Crystal & Symmetry & Case & Functional & Remark & Result & experiment \\
\hline
GaAlP2 & P-4m2 & +1.5% uniaxial strain along [100] & GFN1-xTB (tight binding) & - & volume 22 A^3/atom & - \\
HgOSZn & P3m1 & - & MACE-MPA-0 (machine-learned potential) & - & C11 29.58 GPa; C12 95.69 GPa; C13 47.00 GPa; C33 130.0 GPa; C44 8.83 GPa & - \\
MnO$_4$Si & Cmmm & - & DFT (PBE) & not the ground state & lowest zone-center optical phonon frequency (negative if imaginary) 155.1 cm-1 & - \\
FePt$_3$ & P4/mmm & - & DFT (PBEsol) & - & volume 14 A^3/atom & FePt3 (Pm-3m): volume 14.42 Å³/atom (diffraction) \\
K2SnBr6 & P21/c & -1% biaxial strain in the (001) plane & DFT (r2SCAN) & - & lattice parameter a 7.383 Å; lattice parameter b 7.621 Å; c 12.91 Å; theoretical density 3.744 g cm⁻³; mean nearest-neighbor separation 2.785 Å; shortest Sn–X distance (X in the first shell) 2.624 Å & K2SnBr6 (P21/c): a = 7.435, b = 7.437 Å (single crystal, single-crystal X-ray diffraction, on the paper's own axes); unstrained K2SnBr6 (phase not stated): density 3.78 g/cm³ \\
Y2Zn2MnO7 & P-421m & - & PBE+U & - & net spin moment 0.2 μB per atom & - \\
CsCl-type AlPt & - & under biaxial strain of -1.5% in the (001) plane & PET-OMAD-S (machine-learned potential) & - & strain energy per atom -0.810 meV/atom; average in-plane normal stress (+ tensile, − compressive) 0.406 GPa & - \\
Ga5AlP6 & Cm & -1% biaxial strain in the (001) plane & GLLB-SC & - & directionally averaged hole effective mass (harmonic mean) 0.270 m0 & - \\
NbW2 & P-3m1 & - & DFT (r2SCAN) & - & volume 17 A^3/atom & - \\
Mo$_6$S$_8$Sn & R$\bar{3}$ & under biaxial strain of +0.8% in the (10$\bar{1}$0) plane & GFN1-xTB (tight binding) & - & near-Fermi-level density of states (DOS, window half-width ≈ 0.4 eV) 0.602 states/eV per atom; strain energy per atom 1.181 meV/atom; average in-plane normal stress (+ tensile, − compressive) 1.299 GPa & - \\
Pd3Au2InSn2 & Pmm2 & - & SevenNet-0 (machine-learned potential) & - & volume 19 A^3/atom & - \\
AlCaLaO$_4$ & I4mm & under biaxial strain of +2% in the (110) plane & DFT (PBE) & - & calculated E$_g$ (direct) 3.271 eV & - \\